Calculated properties

r2SCAN+SOC run on La2Zn5Al3 (P-4m2), at 1.5 GPa finished: mean atomic volume = 19.5 A^3/atom
PET-OMat-S (machine-learned potential) run on Ca2Ti2As2OCl2 (I4/mmm), +1.5% biaxial strain in the (001) plane finished: mean atomic volume = 19.9 A^3/atom
PET-MAD-S 1.6 (machine-learned potential) run on WSiC2 (R3m) finished: mean atomic volume = 11.4 A^3/atom
DFT (LDA) run on rock-salt YN (Fm-3m), +1.5% uniaxial strain along [001] finished: mean atomic volume = 14.1 A^3/atom [experiment: unstrained YN (Fm-3m): volume 14.50 Å³/atom (diffraction)]
DFT (LDA) run on hcp Ni (P63/mmc) finished: mean atomic volume = 10.1 A^3/atom [experiment: Ni (Fm-3m): volume 10.94 Å³/atom (293 K, diffraction)]
PET-MAD-S 1.6 (machine-learned potential) run on Al12Pt3Co (P4/mmm), -2.25% isotropic strain within the (001) plane finished: mean atomic volume = 13.9 A^3/atom
GFN1-xTB (tight binding) run on ZrW2S2Se4 (P3m1) (remark: doubtful: it relaxed to a cell whose proportions differ from the given one's by over 8%) finished: mean atomic volume = 20.2 A^3/atom
PET-OMat-S (machine-learned potential) run on Sn4SO7 (R3) finished: mean atomic volume = 12.6 A^3/atom
MACE-MPA-0 (machine-learned potential) run on CuPd (Pmmn) finished: mean atomic volume = 13.8 A^3/atom [experiment: CuPd (Pm-3m): volume 13.34 Å³/atom (diffraction)]
DFT (PBEsol) run on Ir2NbTiY (I-4m2) finished: mean atomic volume = 19.4 A^3/atom
DFT (r2SCAN) run on GaMn2Nb (Fm-3m), FM (remark: doubtful) finished: mean atomic volume = 15.0 A^3/atom
DFT (PBEsol) run on CrMo2HfN4 (P-6m2), P-6m2 site ordering, fraction of unlike pairs = 14% finished: mean atomic volume = 9.8 A^3/atom
DFT (PBEsol) run on Mo2TaB2 (P4/mbm), +1.6% isotropic strain within the (001) plane finished: mean atomic volume = 11.8 A^3/atom
r2SCAN+rVV10 run on Hg2CdMg2Te5 (C222_1) finished: mean atomic volume = 34.1 A^3/atom
DFT (PBEsol) run on AgCu2PTe4 (Fmm2) finished: mean atomic volume = 26.3 A^3/atom
PBEsol+D3 run on GeBr4 (C2/c), under 8 GPa pressure finished: mean atomic volume = 23.2 A^3/atom [experiment: GeBr4 (P21/c) at ambient pressure: volume 34.68 Å³/atom (93 K, diffraction)]
SevenNet-l3i5 (machine-learned potential) run on NaBi2NbSe6 (C2/m) finished: mean atomic volume = 29.5 A^3/atom
DFT (r2SCAN) run on Pb4SSe2Te (F222), +1.5% biaxial strain in the (110) plane finished: mean atomic volume = 30.9 A^3/atom
MACE-MPA-0 (machine-learned potential) run on InScBi (P4/nmm) finished: mean atomic volume = 27.7 A^3/atom
hybrid DFT (HSE06) run on PtNb8 (Fmmm) finished: mean atomic volume = 17.4 A^3/atom
MACE-MPA-0 (machine-learned potential) run on AuRbF4 (P4/mmm), under 2.5 GPa pressure finished: mean atomic volume = 18.9 A^3/atom [experiment: AuRbF4 (I4/mcm) at ambient pressure: volume 18.86 Å³/atom (diffraction)]
SevenNet-0 (machine-learned potential) run on Mn7Co (I4/mmm) finished: mean atomic volume = 10.8 A^3/atom
MACE-MPA-0 (machine-learned potential) run on Zr4Sr4O11 (Amm2) finished: mean atomic volume = 15.2 A^3/atom
PET-OMat-S (machine-learned potential) run on Mg8SSe7 (P3m1), -4.5% isotropic strain within the (0001) plane finished: mean atomic volume = 25.1 A^3/atom
r2SCAN+D3(BJ) run on CS14 (R-3m) finished: mean atomic volume = 25.6 A^3/atom [experiment: volume 25.30 Å³/atom (diffraction)]
hybrid DFT (HSE06) run on Pd6SbTe2 (I4mm) finished: mean atomic volume = 19.0 A^3/atom
hybrid DFT (HSE06) run on ReV8 (I4/mmm) finished: mean atomic volume = 13.2 A^3/atom
MACE-MPA-0 (machine-learned potential) run on CuPt6Cr (I4/mmm) finished: mean atomic volume = 14.9 A^3/atom
EAM (force field) run on Ni3PtFe2 (R-3m) finished: mean atomic volume = 11.3 A^3/atom
DFT (r2SCAN) run on TiHgCu2S2Se2 (Fmm2) finished: mean atomic volume = 21.7 A^3/atom
DFT (PBEsol) run on Mo2Cr4Nb (R-3m) finished: mean atomic volume = 13.3 A^3/atom
DFT (PBEsol) run on AlCoNbLi (F-43m), -1.6% uniaxial strain parallel to [110] finished: mean atomic volume = 12.8 A^3/atom